First-principles data

Calculations on GdRu3B2 in P6/mmm with r2SCAN meta-GGA yield a mean atomic volume of 13.2 Å^3/atom. Experimentally, it has a volume of 13.17 Å³/atom (diffraction).

With r2SCAN meta-GGA, we obtain for Fe2MoO6 in Pbcn a theoretical density of 5.29 g/cm³, an energy relative to the most stable decomposition products of 5 meV per atom and an E<sub>coh</sub> of 5.41 eV per atom.

With r2SCAN meta-GGA, we obtain for Gd3Ni2Pb in Pnma a max. atomic moment of 7.20 μ_B, a μ_0M_s of 1.85 T, a magnitude of the spin polarization at the Fermi level of 4 % and a lowest energy among non-FM spin configurations, referenced to FM of 16 meV per magnetic atom.

Calculations on Pr<sub>5</sub>NiPb<sub>3</sub> in P6<sub>3</sub>/mcm with r2SCAN meta-GGA yield a mean atomic volume of 30.7 Å^3/atom.

With r2SCAN meta-GGA, we obtain for TiNbCrMnNi in Cm a net spin moment of 0.39 μB per atom.

With r2SCAN+rVV10, we obtain for Ni<sub>2</sub>Cr<sub>2</sub>Se<sub>5</sub> in P6<sub>3</sub>/mmc a theoretical density of 6.24 g/cm³, an energy relative to the most stable decomposition products of 26 meV per atom, an E<sub>coh</sub> of 4.02 eV per atom and a DOS at the Fermi level of 0.08 per eV per atom.

Calculations on LaCo<sub>2</sub>As<sub>3</sub> in Pbcm with r2SCAN+rVV10 (remark: the magnetic order is undecided) yield a max. atomic moment of 1.05 μ_B, a μ_0M_s of 0.10 T, a magnitude of the spin polarization at the Fermi level of 10 % and a lowest energy among non-FM spin configurations, referenced to FM of -22 meV per magnetic atom.

With r2SCAN meta-GGA, we obtain for Ti<sub>6</sub>MnGe in Pm-3 a theoretical density of 5.32 g/cm³, an energy relative to the most stable decomposition products of 46 meV per atom, an E<sub>coh</sub> of 4.64 eV per atom and a DOS at the Fermi level of 0.88 per eV per atom.

With r2SCAN meta-GGA, we obtain for BaPt<sub>2</sub>O<sub>5</sub> in P-1 a mean atomic volume of 15.4 Å^3/atom.

Calculations on HfAgSn2 in I-4m2 with r2SCAN meta-GGA yield a theoretical density of 10.27 g/cm³, an energy relative to the most stable decomposition products of 95 meV per atom, an E<sub>coh</sub> of 4.04 eV per atom and a DOS at the Fermi level of 0.25 per eV per atom.

With r2SCAN meta-GGA, we obtain for Th4NiC2N2 in I4/mmm a formation energy per atom of -1.04 eV per atom.

Calculations on Fe<sub>3</sub>B<sub>2</sub> in P4/mbm with r2SCAN meta-GGA yield a net spin moment of 1.44 μB per atom.